{"formula": "K4P3Br3", "sg": "Cm, #8", "xc": "r²SCAN", "calculated band gap [eV]": 2.13}
{"formula": "ordered W0.5Mo0.5N", "sg": "Cc, #9", "case": "(010)-plane biaxial strain: +1.5%, cell clamped out of plane", "xc": "TPSS", "calculated band gap [eV]": 0.00}
{"formula": "ordered Ga0.5In1.5O3", "sg": "Pm, #6", "case": "+3% uniaxial strain parallel to [100]", "xc": "HSE06@PBE", "calculated band gap [eV]": 2.31}
{"formula": "tetragonal BiOBr", "sg": "P4/nmm", "xc": "DFT-LDA", "calculated band gap [eV]": 2.04, "lab value": "band gap = 2.8 eV (matlockite (PbFCl type), approximate)"}
{"formula": "wurtzite AlAs", "sg": "P63mc", "xc": "HSE06@PBE", "calculated band gap [eV]": 2.41, "lab value": "AlAs (F-43m): band gap = 2.2 eV (298 K)"}
{"formula": "epsilon-Ti2N", "sg": "P42/mnm, #136", "case": "-3% uniaxial strain parallel to [100]", "xc": "GGA-PBE", "calculated band gap [eV]": 0.00}
{"formula": "β-K2Hg3Ge2S8", "case": "-1.5% uniaxial strain parallel to [100]", "xc": "HSE06@PBE", "calculated band gap [eV]": 2.41, "lab value": "unstrained K2Hg3Ge2S8 (C2): band gap = 2.7 eV"}
{"formula": "K2Be2AsBi", "sg": "P-6m2, #187", "xc": "HSE06@PBE", "calculated band gap [eV]": 0.85}
{"formula": "GeSb2Se2Te2", "case": "two-dimensional (2D) nanosheet, uniaxial strain ε_xx = +0.75%, x ∥ shortest lattice vector", "xc": "HSE06@PBE", "calculated band gap [eV]": 0.82}
{"formula": "InBN2", "sg": "P-4m2, #115", "case": "uniaxial ε_[110] = +1.5%, ε_⊥ = 0", "xc": "GGA-PBE", "calculated band gap [eV]": 0.62}
{"formula": "CaSrZrSnO6", "sg": "P4/mmm, #123", "xc": "HSE06@PBE", "calculated band gap [eV]": 3.76}
{"formula": "VS2", "case": "two-dimensional (2D) nanosheet, +1% in-plane biaxial strain", "xc": "HSE", "calculated band gap [eV]": 0.83}
{"formula": "Li2VNbO6", "sg": "R3", "case": "on the lattice of Li2TaNbO6", "xc": "PBE+U", "calculated band gap [eV]": 2.72}
{"formula": "AlTaO4", "sg": "Cmc21, #36", "xc": "GGA-PBE", "calculated band gap [eV]": 3.20}
{"formula": "GaBO2Se", "sg": "Ima2, #46", "xc": "HSE06@PBE", "calculated band gap [eV]": 1.74}
{"formula": "ordered Sn0.375Si0.125Ge0.5", "sg": "P3m1, #156", "case": "(0001) in-plane biaxial strain of +1.5%", "xc": "PBE+D3+SOC", "calculated band gap [eV]": 0.00}